With r2SCAN meta-GGA, we obtain for Ti₂NbMoN₂ (space group Imm2, No. 44) a calculated band gap of 0.00 eV.
With DD-RSH-CAM, we obtain for Sn₃S₄Se₂ (space group P3m1, No. 156) a calculated smallest direct gap of 2.284 eV.
Calculations on AgCu₂SbTe₄ (space group I4̄2m, No. 121) (at a pressure of 6 GPa) with HSE06 hybrid DFT (remark: doubtful) yield a calculated smallest direct gap of 0.506 eV.
Calculations on KNaCdS₂ (space group P2/c, No. 13) with r2SCAN meta-GGA yield a lowest optical phonon at the zone centre (negative if imaginary) of -88.24 cm⁻¹, a mean electronic relative permittivity of 3.290 and a long-wavelength refractive index (mean over directions) of 1.814.
With DFT (PBEsol), we obtain for Cs₂Li₄PSb (space group Pmm2, No. 25) (remark: doubtful) a static permittivity of 12.9.
With PBEsol+DMFT, we obtain for TiHfCN (space group Pmm2, No. 25) a largest lasting moment of a d shell in the paramagnet of 0.134 μB and a largest instantaneous moment of a d shell of 1.502 μB.
With DFT-LDA, we obtain for Ra₂LaMoO₆ (space group Fm3̄m, No. 225) a calculated band gap of 0.00 eV.
With DFT (PBEsol), we obtain for Na₂Li₂BaP₂ (space group R3̄m, No. 166) a mean electron mass of 0.37 electron masses.
With r2SCAN meta-GGA, we obtain for YPb₂ (space group Cmcm, No. 63) ((100) plane strained biaxially by -1.5%) a longest distance from Y to its first shell of neighbours of 3.884 Å.
With BEEF-vdW, we obtain for β-cristobalite silicon(IV) oxide (space group I4̄2d, No. 122) ((001) plane strained biaxially by -0.8%) a volume of 14.9 Å³ per atom. As measured, unstrained SiO2 (P3221) has a volume of 12.56 Å³/atom (298 K, diffraction).
With DFT (PBEsol), we obtain for KBaSF (space group P4/nmm, No. 129) a volume of 24.7 Å³ per atom.
Calculations on CoNiW2Sb4 (space group P-3m1) with HSE06 hybrid DFT yield an energy of formation of 0.25 eV per atom.
With DFT (PBEsol), we obtain for Co₂Ga₃ (space group P3̄m1, No. 164) a lowest optical phonon at the zone centre (negative if imaginary) of 137.0 cm⁻¹.
With HSE06 hybrid DFT, we obtain for Sn3Si7 (space group I-4m2) (-3% uniaxial strain along [110]) a volume of 23.7 Å³ per atom.
With HSE06+D3, we obtain for AgAuN4Te2 (space group P-1) (+1.5% uniaxial strain along [010]) a volume of 28.2 Å³ per atom.
With HSE06 hybrid DFT, we obtain for W₂Co₃Al (space group Cmmm, No. 65) ((001) plane strained biaxially by -1.2%) (remark: without LO-TO splitting) a top optical phonon of 469 cm⁻¹.
With HSE06 hybrid DFT, we obtain for Ba4ZnIn (space group P4/mmm) (remark: doubtful: it includes the strain energy of another functional's geometry) an energy of formation of -0.25 eV per atom.
Calculations on Cd₂SCl₂ (space group P3̄m1, No. 164) with rev-vdW-DF2 (remark: without LO-TO splitting) yield a top optical phonon of 255 cm⁻¹.
Calculations on 3R-niobium(IV) sulfide with LDA (VWN) yield a density of states within about 0.2 eV of the Fermi level of 0.942 states/eV per atom and a mean Fermi velocity of 2.280 10⁵ m/s.
With MACE-MPA-0 (machine-learned potential), we obtain for HfTi₂VN₄ (space group P3m1, No. 156) a bulk modulus of 256 GPa.
Calculations on RuAl₃ (space group Pm3̄n, No. 223) with WC yield a calculated band gap of 0.00 eV.
With MN15-L, we obtain for Sr2AgCd (space group Amm2) a density of states within about 0.2 eV of the Fermi level of 0.762 states/eV per atom and a mean Fermi velocity of 3.947 10⁵ m/s.
Calculations on CaCP2 (space group R-3m) with PET-MAD-S 1.6 (machine-learned potential) yield a shear modulus (Hill average) of 6.07 GPa, a Young's modulus (Hill average) of 17.18 GPa, an elastic constant C11 of 35.63 GPa, an elastic constant C12 of 22.40 GPa, an elastic constant C13 of 32.71 GPa and an elastic constant C33 of 99.61 GPa.
Calculations on CaMgAu₂In₂ (space group P3̄m1, No. 164) (same cell size and shape as SrMgAu₂In₂) with HSE06 hybrid DFT yield a lowest optical phonon at the zone centre (negative if imaginary) of 33.92 cm⁻¹.
Calculations on Mn5Pb (space group Cmmm) with WC yield a density of states within about 0.2 eV of the Fermi level of 0.998 states/eV per atom, a spin polarisation near the Fermi level of -6.13 % and a largest spin moment on one atom of 2.856 μB.
With r2SCAN+D3(BJ), we obtain for Bi2InSbTe6 (space group Cm) a mean electron mass of 0.28 electron masses.
With HSE06 hybrid DFT, we obtain for Mn₂FeNi (space group Pmm2, No. 25) (remark: without LO-TO splitting) a top optical phonon of 330 cm⁻¹.
Calculations on Ta₂SiGe (space group P2/m, No. 10) with vdW-DF2 yield a volume of 17.7 Å³ per atom.
Calculations on Ga2Se2Te (space group Immm) with WC yield a volume of 23.8 Å³ per atom. Experimentally, Ga2Se2Te (I41md) has a volume of 28.26 Å³/atom (diffraction).
With rev-vdW-DF2, we obtain for SrCaN₁₂ (space group F222, No. 22) a shear modulus (Hill average) of 17.15 GPa, a Young's modulus (Hill average) of 45.64 GPa, a highest zone-centre vibration of the computed cell of 2114 cm⁻¹, a Poisson's ratio (Hill average) of 0.331, a longitudinal speed of sound in a polycrystal of 5.233 km/s and a transverse speed of sound in a polycrystal of 2.631 km/s.
Calculations on CdPb₂Se₃ (space group P3̄m1, No. 164) with vdW-DF-C09 yield a volume of 26.8 Å³ per atom.
With PET-OMAD-S (machine-learned potential), we obtain for AuCu4In (space group P3m1) (remark: without LO-TO splitting) a top optical phonon of 238 cm⁻¹.